Simulation summary

calcium pyrotantalate (Ca2Ta2O7) [Imma, no. 74] by r²SCAN → G-modulus 98 GPa, tensile modulus 243 GPa
ordered Mg0.5Zn0.5O [Pmc21, no. 26] by DD-r²SCANH with spin-orbit coupling → calculated electronic band gap 5.33 eV [experiment: Mg0.5Zn0.5O (alloy): band gap 4.5 eV (film)]
4Hb-tantalum disulphide by r²SCAN → ratio of the two largest principal plasma energies (smaller/larger) 1, solar-weighted absorptance of a planar surface 63 %, visible light transmission (VLT) at 10 nm film thickness 63 %, plasmonic quality factor −ε_1/ε_2 at 633 nm 0.00, reflectance R at λ = 633 nm 28 %, ΔR between polarizations at 633 nm 8 points
Rb2NaBiF6 [C2/m, no. 12] by r²SCAN → volume per atom 18.1 A^3/atom [experiment: Rb2NaBiF6 (Fm-3m): volume 18.24 Å³/atom (diffraction)]